Computed values

When NiF$_{3}$ in R-3, no. 148 is calculated with r2SCAN+U, the volume is 10.7 Å³ per atom.

We ran r2SCAN+rVV10 on α-GaGeTe and found that its volume is 27.7 Å³ per atom.

When Ba$_{3}$Er$_{4}$O$_{9}$ in R32, no. 155 is calculated with DFT-r2SCAN, the volume is 16.5 Å³ per atom. Measurements on Ba3Er4O9 (R3) find a volume of 16.76 Å³/atom (diffraction).

When BiMgO$_{3}$ in P2$_{1}$/c, no. 14 is calculated with DFT-r2SCAN, the volume is 12.8 Å³ per atom.

When K3Na4Si3(BF4)F18 in Imm2 is calculated with DFT-r2SCAN, the volume is 12.9 Å³ per atom. As measured, it has a volume of 13.13 Å³/atom (diffraction).

We ran DFT-r2SCAN on AlCrRhO$_{6}$ in P4$_{2}$nm, no. 102 and found that its volume is 9.6 Å³ per atom.

When ErAgTe$_{2}$ in P-42$_{1}$m, no. 113 is calculated with r2SCAN+rVV10, the volume is 28.6 Å³ per atom.

We ran r2SCAN+U on Sr$_{4}$FePtO$_{8}$ in Cmmm, no. 65 and found that its volume is 13.7 Å³ per atom.

When PuOBr in P4/nmm is calculated with DFT-r2SCAN, the volume is 22.0 Å³ per atom. Measurements on it find a volume of 20.41 Å³/atom (diffraction).

When Li$_{2}$O$_{2}$ in C2/m, no. 12 is calculated with DFT-r2SCAN, the volume is 8.8 Å³ per atom. Measurements on Li2O2 (P63/mmc) find a volume of 8.47 Å³/atom (diffraction).

We ran DFT-r2SCAN on Ba$_{2}$YScO$_{5}$ in Cmc2$_{1}$, no. 36 and found that its volume is 16.6 Å³ per atom.

When Sn$_{2}$(PO$_{4}$)Cl in Ama2, no. 40 is calculated with DFT-r2SCAN, the volume is 17.9 Å³ per atom. As measured, it has a volume of 17.37 Å³/atom (diffraction).

We ran DFT-r2SCAN on YAu$_{2}$Si$_{2}$ in I4/mmm, no. 139 and found that its volume is 18.4 Å³ per atom.

When orthorhombic PtSi in Pnma, no. 62 is calculated with DFT-r2SCAN, the volume is 15.1 Å³ per atom. Experimentally, PtSi (Pnma) has a volume of 14.79 Å³/atom (diffraction).

We ran DFT-r2SCAN on NaPO$_{3}$NH$_{3}$ in P6$_{3}$, no. 173 and found that its volume is 9.5 Å³ per atom.

When YNiSi in Pnma, no. 62 is calculated with DFT-r2SCAN, the volume is 17.0 Å³ per atom.